DFT results

HfZrGe2O8 (Pmm2), at 2 GPa by HSE06@PBE -> calculated smallest direct gap 2.497 eV
MoS2Se2W (P-6m2) by rev-vdW-DF2 -> calculated smallest direct gap 0.562 eV; vs lab value: MoS2Se2W (alloy, P63/mmc): optical gap 1.74 eV (nanostructure, UV-Vis absorbance)
SSeZn2 (P6_3mc) by optB88-vdW -> calculated smallest direct gap 1.413 eV
AsCa4I5 (I4/mmm) by PBE0@PBE -> calculated smallest direct gap 3.584 eV
O2Sc2Se (I4/mmm), at 15 GPa by GW (G0W0 from PBE) -> calculated smallest direct gap 3.604 eV
B1 lithium bromide by TPSS -> calculated smallest direct gap 5.326 eV; vs lab value: band gap 7.6 eV (NaCl structure)
antifluorite magnesium plumbide by HSE (remark: doubtful: the gap is so narrow that the bands may be crossed or inverted) -> calculated smallest direct gap 0.625 eV
CGa2S (R3m), +2% uniaxial strain along [0001], other dimensions held by MS2 -> calculated smallest direct gap 1.326 eV
As4Ga3In2P (R3m), at 6 GPa by HSE -> calculated smallest direct gap 1.289 eV
corundum (aluminum oxide), -3.6% biaxial strain in the (0001) plane by DFT-LDA -> calculated smallest direct gap 6.893 eV; vs lab value: unstrained Al2O3 (α (corundum), R-3c): band gap 9.0 eV (approximate value)
Al3BN4 (P-43m) by GGA-PBEsol -> calculated smallest direct gap 3.235 eV
TiSiO4 (Cmmm), +0.8% biaxial strain in the (001) plane by GW (G0W0 from LDA) -> calculated smallest direct gap 2.782 eV
rutile TiO2 (P42/mnm), +1% biaxial strain in the (001) plane, other dimensions held by r²SCAN -> calculated smallest direct gap 2.214 eV; vs lab value: unstrained TiO2 (rutile, P42/mnm): smallest direct gap 3.2 eV
Br2I2InLi (P2/m), +2% biaxial strain in the (100) plane, other dimensions held by DFT-LDA -> calculated smallest direct gap 1.586 eV
Al2BN3 (P3m1), at 2 GPa by vdW-DF-cx -> calculated smallest direct gap 4.763 eV
B4AlSbAs4 (Cm), +1.5% shear strain between [010] and [001] by HSE06@PBE -> calculated smallest direct gap 1.531 eV